At the HSE06@PBE level, silica (SiO2) (space group Cc) (uniaxial strain ∥ [100]: -3%) shows a calculated E_g (direct) of 7.428 eV. Experiment gives unstrained SiO2 (P42/mnm) an optical gap of 8.75 eV (single crystal, 290 K, optical absorption threshold).
According to HSE06@PBE, ZrHf2S6 (space group P-3m1) (uniaxial strain ∥ [1-100]: +1.5%, transverse dimensions constant) has a calculated E_g (direct) of 2.519 eV.
At the HSE06@PBE level, In2GaBP4 (space group Pm) shows a calculated E_g (direct) of 0.817 eV.
According to DFT (r2SCAN), ordered PbSe0.6Te0.4 (space group C2/m) (under biaxial strain of -0.8% in the (0001) plane) has a calculated E_g (direct) of 0.776 eV.
According to HSE06@PBE, ordered WSe0.5Te1.5 (space group P-3m1) (2 GPa) (remark: doubtful: the step to a band edge, which was taken from another method's bands, may not hold here) has a calculated E_g (direct) of 1.150 eV.
At the HSE06@PBE level, tantalum dioxyfluoride (TaO2F) (space group P4_2/mmc) (under biaxial strain of -2.4% in the (100) plane) shows a calculated E_g (direct) of 4.476 eV. In the lab, unstrained TaO2F (perovskite-type with empty A site, Pm-3m) shows a band gap of 4.1 eV (powder, diffuse reflectance).
At the hybrid DFT (HSE06) level, MgCd5S3Se3 (space group P3m1) shows a calculated E_g (direct) of 1.786 eV.
According to r²SCAN+rVV10, Sb6TeSe5 (space group P3m1) (on the lattice of Bi6TeSe5) (remark: doubtful: the gap is so narrow that the bands may be crossed or inverted) has a calculated E_g (direct) of 0.279 eV.
At the DFT (r2SCAN) level, zinc-blende ZnS (space group F-43m) shows a calculated E_g (direct) of 2.708 eV. Experiment gives it a band gap of 3.7 eV (295 K, optical transmission).
At the DFT (PBE) level, monoclinic hafnium oxide (space group P2_1/c) (under biaxial strain of +1% in the (001) plane) shows a calculated E_g (direct) of 4.057 eV. In the lab, unstrained HfO2 (monoclinic, P21/c) shows a smallest direct gap of 5.61 eV (powder, 300 K, diffuse reflectance).
According to WC, Zr2CaBaO6 (space group I-42m) (using the SrCaZr2O6 cell parameters) has a calculated E_g (direct) of 3.755 eV.
At the DFT (PBEsol) level, CdZnTe2 (space group R3m) shows a calculated E_g (direct) of 0.707 eV.
According to PBE0, zinc-blende ZnO has a calculated E_g (direct) of 3.032 eV. Experimentally, ZnO (F-43m) has a band gap of 3.27 eV (zinc blende).
According to r²SCAN0, ordered Hf0.5Zr0.5O2 (space group P-4m2) has a calculated E_g (direct) of 7.138 eV.
According to HSE06@PBE, a sheet of tungsten diselenide (WSe2) has a calculated E_g (direct) of 2.020 eV.
At the DFT (PBE) level, Sn2HfO6 (space group P-3m1) shows a calculated E_g (direct) of 2.256 eV.
At the GW (G₀W₀@PBE) level, indium phosphide (InP) shows a calculated E_g (direct) of 0.923 eV. When it is measured, the band gap is 1.35 eV (300 K).
At the GW (G₀W₀@LDA) level, cesium bromide (CsBr) (space group P6_3/mmc) shows a calculated E_g (direct) of 6.606 eV. When CsBr (Pm-3m) is measured, the band gap is 7.3 eV.
At the HSE06@PBE level, HgPbSSe (space group P3m1) (2 GPa) (remark: doubtful: the step to a band edge, which was taken from another method's bands, may not hold here) shows a calculated E_g (direct) of 0.961 eV.
At the GFN1-xTB (tight binding) level, ordered Ge0.5Si2.5N4 (space group Pm) (uniaxial strain ∥ [100]: +1%) shows a calculated E_g (direct) of 4.029 eV.
At the DFT (r2SCAN) level, Pd3Rb2Se4 (space group Fddd) (uniaxial strain ∥ [010]: +1%, transverse dimensions constant) shows a calculated E_g (direct) of 1.231 eV.
At the DFT (PBE) level, TaScCa2O6 (space group Pmm2) shows a calculated E_g (direct) of 3.064 eV.
According to DFT (PBEsol), Ti2LaKO6 (space group P4/mmm) has a calculated E_g (direct) of 2.006 eV.
At the mBJ level, germanium dioxide (GeO2) (space group Cc) (under biaxial strain of +0.75% in the (001) plane) shows a calculated E_g (direct) of 5.957 eV. When unstrained GeO2 (rutile, P42/mnm) is measured, the band gap is 4.68 eV (10 K, optical absorption).
According to PBE0@PBE, ordered In0.25Al0.75N (space group P3m1) (5 GPa) has a calculated E_g (direct) of 3.340 eV.
According to HSE06@PBE, ordered Ge0.3Si0.7 (space group Cm) (uniaxial strain ∥ [100]: -1.2%) has a calculated E_g (direct) of 1.360 eV.
According to HSE06@PBE, alpha-germanium monosulfide (under biaxial strain of +2.4% in the (100) plane) has a calculated E_g (direct) of 2.157 eV. When unstrained GeS (Pnma) is measured, the smallest direct gap is 1.6 eV (single crystal, room-temperature absorption).
At the SCAN level, GaAgCs2Cl6 (space group P-3m1) shows a calculated E_g (direct) of 2.665 eV.
According to HSE06@PBE, ordered Sn0.5Ge0.5O2 (space group P2/c) (under biaxial strain of +1% in the (001) plane) has a calculated E_g (direct) of 2.743 eV.
According to GW (G₀W₀@PBE), h-ScN (space group P63/mmc) has a calculated E_g (direct) of 2.214 eV. Measurements on ScN (rock-salt, Fm-3m) find a smallest direct gap of 2.1 eV.
According to HSE06@PBE, a sheet of ordered Sb2Se1.5Te1.5 (-1.5% in-plane biaxial strain) has a calculated E_g (direct) of 0.872 eV.
According to HSE06@PBE, CsCdClI2 (space group Pmmm) has a calculated E_g (direct) of 2.589 eV.